DFT results

PBEsol run on tetragonal AgH8Li3N4 (space group I-4, No. 82), -1.5% (001) biaxial strain finished: V/N = 8.1 Å^3/atom
optB88-vdW run on RuCuAl2 (space group Cmmm), -1.5% biaxial strain in the (100) plane finished: electronic density of states near the Fermi level (within about 0.4 eV) = 0.294 states/eV per atom
PBE run on orthorhombic AgCoSbSn (space group Pmn21, No. 31) finished: electronic density of states near the Fermi level (within about 0.2 eV) = 0.600 states/eV per atom, spin polarisation in the vicinity of the Fermi level = -14.62 %, maximum local spin moment = 0.753 μB
PBEsol run on orthorhombic aluminum antimonide (space group Cmcm, No. 63), uniaxially strained by +1.5% along [010] finished: maximum first-shell bond length around antimony = 2.844 Å, mean ε_trans = -0.321 %
PBE run on tetragonal Ru2TaTi (space group P4/mmm, No. 123) finished: electronic density of states near the Fermi level (within about 0.2 eV) = 0.769 states/eV per atom, average Fermi velocity = 3.465 10⁵ m/s
r²SCAN run on tetragonal Bi3Na5Sr2 (space group I4/mmm, No. 139) finished: ρ = 4.358 g/cm³, mean NN distance = 3.343 Å, unit-cell edge length a = 5.506 Å, lattice constant c = 23.05 Å, mean distance between the Na site and its first-shell neighbors = 3.581 Å
PBE run on InGaN2 (space group R3m) finished: V/N = 13.9 Å^3/atom
PBEsol run on tetragonal ordered NaTa0.5Nb0.5O3 (space group P4/mmm, No. 123), uniaxially strained by -4.5% along [100], zero transverse strain (remark: doubtful) finished: directionally averaged hole effective mass (harmonic mean) = 1.587 m₀
r²SCAN run on ordered GeSe0.5Te0.5, two-dimensional (2D) nanosheet, under an in-plane biaxial strain of +2% finished: calculated E_gap = 0.92 eV
PBEsol run on orthorhombic Co6GeSi5 (space group Pmm2, No. 25), uniaxially strained by -2.25% along [001] finished: electronic density of states near the Fermi level (within about 0.4 eV) = 0.695 states/eV per atom, spin polarisation in the vicinity of the Fermi level = -6.38 %, maximum local spin moment = 0.430 μB, strain energy per atom = 6.148 meV per atom, σ (uniaxial, tension positive) = -8.072 GPa
MS2 run on cubic Ga3Sr (space group Pm-3m, No. 221) (remark: doubtful) finished: electronic density of states near the Fermi level (within about 0.2 eV) = 0.542 states/eV per atom, average Fermi velocity = 7.775 10⁵ m/s
PET-OMat-S+D3(BJ) (machine-learned potential) run on trigonal selenium (space group P3121, No. 152) finished: V/N = 25.3 Å^3/atom; vs experimental value: volume 27.26 Å³/atom (diffraction)
HSE03 run on Sc2InBN4 (space group R-3m) finished: calculated minimum direct band gap = 2.978 eV
PBEsol run on trigonal Cu2Li (space group P-3m1, No. 164) finished: ρ = 6.303 g/cm³, mean NN distance = 2.525 Å, unit-cell edge length a = 2.525 Å, lattice constant c = 6.397 Å, average of the 12 shortest interatomic distances from the Cu site = 2.550 Å
PBEsol run on rhombohedral ordered CoGe0.25Si0.75 (space group R3, No. 146), -0.5% (0001) biaxial strain finished: V/N = 10.8 Å^3/atom
PBE0@PBE run on orthorhombic Al2LaO6Y (space group Imm2, No. 44) finished: calculated E_gap = 6.80 eV